Computed values

When Li14O13Si3 (space group C2) is calculated with a learned potential, on a structure that the potential relaxed and DFT didn't, the MLIP-relaxed volume (no DFT relaxation) is 8.92 Å³ per atom, the formation energy from a machine-learning potential on its own relaxed structure without DFT relaxation is -2.590 eV per atom and the MLIP energy above competing phases (MLIP-relaxed structure, no DFT relaxation) is 33 meV/atom.
We ran a learned potential, on a structure that the potential relaxed and DFT didn't on F20Mn3Sr7 (space group R-3m) and found that its MLIP-relaxed volume (no DFT relaxation) is 14.58 Å³ per atom, its formation energy from a machine-learning potential on its own relaxed structure without DFT relaxation is -3.843 eV per atom and its MLIP energy above competing phases (MLIP-relaxed structure, no DFT relaxation) is 38 meV/atom.
When Mo2O11Pa2 (space group R-3m) is calculated with r²SCAN, the enthalpy of formation is -2.88 eV per atom.
We ran HSE06 on BaHfN2 (space group P4/nmm) and found that its enthalpy of formation is -1.40 eV per atom.
We ran r²SCAN on RaMn2N2 (space group I4/mmm) and found that its average volume per atom is 15.3 Å³ per atom.
We ran r²SCAN on Heusler AlHfNi2 (space group Fm-3m) and found that its enthalpy of formation is -0.64 eV per atom. When it is measured, the formation enthalpy is -232.8 kJ/mol (high-temperature direct synthesis calorimetry).
We ran r²SCAN on F6PbTl (space group Amm2) and found that its average volume per atom is 12.4 Å³ per atom.
When Bi3Na3O8 (space group P2/m) is calculated with r2SCAN+D3, the enthalpy of formation is -1.28 eV per atom.
When CaP2Se6V (space group P-1) is calculated with r2SCAN+rVV10, the theoretical density is 4.21 g cm⁻³, the signed distance to the hull of all other phases (positive above) is 37 meV/atom and the E_coh per atom is 3.84 eV per atom.
We ran PBE on MoTiV2 (space group F-43m) and found that its theoretical density is 6.89 g cm⁻³, its signed distance to the hull of all other phases (positive above) is 57 meV/atom, its E_coh per atom is 5.59 eV per atom and its DOS(EF) is 1.49 per eV per atom.
We ran r²SCAN on KAu3Te2 (space group P-3m1) and found that its theoretical density is 7.42 g cm⁻³, its signed distance to the hull of all other phases (positive above) is 31 meV/atom and its E_coh per atom is 3.00 eV per atom.
When Al3Mo (space group C2/m) is calculated with PBE, the net magnetic moment μ is 0.00 μ_B/atom.
We ran r2SCAN+rVV10 on Cl2ILu3O3 (space group C2/m) and found that its net magnetic moment μ is 0.00 μ_B/atom.
We ran r2SCAN+rVV10 on PdIBr (space group P21/c) and found that its average volume per atom is 29.5 Å³ per atom.
We ran PBE on half-Heusler LaPtBi (space group F-43m) and found that its theoretical density is 10.64 g cm⁻³, its signed distance to the hull of all other phases (positive above) is -75 meV/atom, its E_coh per atom is 5.14 eV per atom and its DOS(EF) is 0.01 per eV per atom.
We ran r²SCAN on monoclinic MnMoO6Sr2 and found that its net magnetic moment μ is 0.00 μ_B/atom.